1. CaAl2Si2-type BaCd₂As₂: DFT-PBEsol shear modulus (VRH average) 28.85 GPa, VRH Young's modulus 72.95 GPa, elastic stiffness constant C11 99.39 GPa, elastic stiffness constant C12 30.87 GPa, elastic stiffness constant C13 29.69 GPa
2. Ba₂SrTi₃O₉ (Cmmm), -1.2% uniaxial strain parallel to [100]: MACE-MPA-0 (machine-learned potential) mean atomic volume 13 A^3/atom
3. TiSiC₂ (P3m1): DFT-PBEsol ΔEf -0.1 eV/atom
4. Sr₂AlTaO₆ (C2/m), -1.5% uniaxial strain parallel to [010]: PET-OMat-S (machine-learned potential) (remark: doubtful) energy relative to the unstrained structure 2.369 meV/atom, tension-positive uniaxial stress -4.138 GPa
5. Bi₂Sr₂MgCu₂O₈ (I4/mmm), P = 1.5 GPa: PBE+D3(BJ) computed Eg 0.0 eV
6. trigonal Se (P3121), +2% uniaxial strain along [11-20]: GLLB-SC electron effective mass m* 0.24 m₀
7. RhAl₂ (P4/mmm): MACE-MPA-0 (machine-learned potential) bulk modulus B0 135 GPa
8. In2ZrN2S2 (P-6m2), at 8 GPa: DFT-PBE computed Eg 0.0 eV
9. ordered InGa₀.₅Al₀.₅O₃ (P6̄m2), +1% biaxial strain parallel to (0001): DFT-r2SCAN softest optical mode frequency at q = 0 (negative if unstable) 92.10 cm⁻¹
10. LaNbO₄ (P4̄m2): DFT-PBE mean atomic volume 13 A^3/atom; vs measured: LaNbO4 (C2/c): volume = 13.95 Å³/atom (diffraction)
11. BiGe₂SbS₅, 2D sheet: DFT-r2SCAN (remark: doubtful) E_vac − E_VBM 5.7 eV
12. CaYbMg₄Bi₄ (C2/m): DFT-PBEsol ρ 6.543 g cm⁻³, mean nearest-neighbour (NN) spacing 2.974 Å, a-axis length 17.16 Å, b 4.718 Å, cell parameter along the c axis 8.168 Å, lattice angle β of the conventional cell 118.4 °
13. Ti₃Nb₃Al₂C₄ (P3̄m1), +2% biaxial strain parallel to (0001): DFT-r2SCAN DOS within ~0.4 eV of EF 0.317 states/eV per atom, energy relative to the unstrained structure 12.83 meV/atom, ⟨σ∥⟩ (tension positive) 7.846 GPa
14. LuScO₃ (P3m1): DFT-PBE electron effective mass m* 1.04 m₀
15. zinc blende CdS (F4̄3m), shear strain of +3% between the [001] and [110] directions: SevenNet-0 (machine-learned potential) energy relative to the unstrained structure 1.332 meV/atom, shear stress 0.555 GPa
16. ordered Hf₀.₅Ti₀.₅NbC₂ (C2/m): DFT-r2SCAN a-axis length 10.53 Å, b 3.170 Å, cell parameter along the c axis 5.490 Å, ρ 8.468 g cm⁻³, mean nearest-neighbour (NN) spacing 2.215 Å, lattice angle β of the conventional cell 100.0 °
17. monoclinic Na₂CO₃, +2% biaxial strain parallel to (010): GLLB-SC (remark: doubtful) direction-averaged hole mass mh (harmonic mean) 3.924 m₀
18. GaAl₂AsSb₂ (P3m1): DFT (LDA) softest optical mode frequency at q = 0 (negative if unstable) 43.68 cm⁻¹
19. alpha-NaOH (Cmcm): DFT (LDA) softest optical mode frequency at q = 0 (negative if unstable) -509.8 cm⁻¹
20. MgZnO2 (R3m), +0.5% biaxial strain in the (0001) plane: HSE06@PBE computed Eg 3.3 eV; vs measured: MgZnO2 (alloy, P63mc): band gap = 4.5 eV (film)
21. B20 MnSi (P2₁3), [110] axis strained by +3%, remaining dimensions unchanged: DFT-PBE DOS within ~0.2 eV of EF 0.627 states/eV per atom, spin polarisation near the Fermi level -55.06 %, maximum spin magnetic moment on a single atom 1.082 μB, tension-positive uniaxial stress 10.70 GPa; vs measured: unstrained MnSi (cubic B20, P213): ordered moment = 0.4 μB (for Mn, 0 K)
22. beta-Si₃N₄ (P6₃/m), [11̄00] axis strained by -3%, remaining dimensions unchanged: GFN1-xTB (tight binding) direction-averaged hole mass mh (harmonic mean) 1.603 m₀, energy relative to the unstrained structure 10.30 meV/atom, tension-positive uniaxial stress -9.780 GPa
23. ordered Ga₀.₅Al₀.₅P (P4̄m2), +1.6% uniaxial strain parallel to [100]: DFT-PBE static εr 12
24. Fe₂PtPd (Pmmm): DFT-PBEsol mean atomic volume 13 A^3/atom
25. ordered Cd₀.₂₅Zn₀.₇₅O (P3m1), +1.5% biaxial strain parallel to (0001): DFT-PBEsol mean atomic volume 13 A^3/atom
26. tetragonal LaOCl, -1.5% biaxial strain parallel to (001): DFT-PBE (remark: without LO-TO splitting) ω_max(Γ) 460 cm⁻¹
27. PbGe (F4̄3m): DFT-PBE mean atomic volume 34 A^3/atom
28. HgMg3S2Se2 (P3m1): HSE06@PBE computed minimum direct energy gap 2.099 eV
29. ordered Si₀.₅Sn₀.₅ (P3m1): DFT-r2SCAN ρ 4.479 g cm⁻³, mean nearest-neighbour (NN) spacing 2.602 Å, a-axis length 4.250 Å, cell parameter along the c axis 66.12 Å, average Sn-site bond length (4 nearest neighbors) 2.605 Å
30. BaGaAlTe₄ (I222): DFT-PBE electron effective mass m* 0.27 m₀
31. Pt₃NiGeSi₃ (Pm), P = 2.5 GPa: LDA+SOC computed Eg 0.0 eV
32. CrFeB₄ (P6̄m2), -1% uniaxial strain parallel to [11̄00]: DFT (LDA) DOS within ~0.2 eV of EF 0.476 states/eV per atom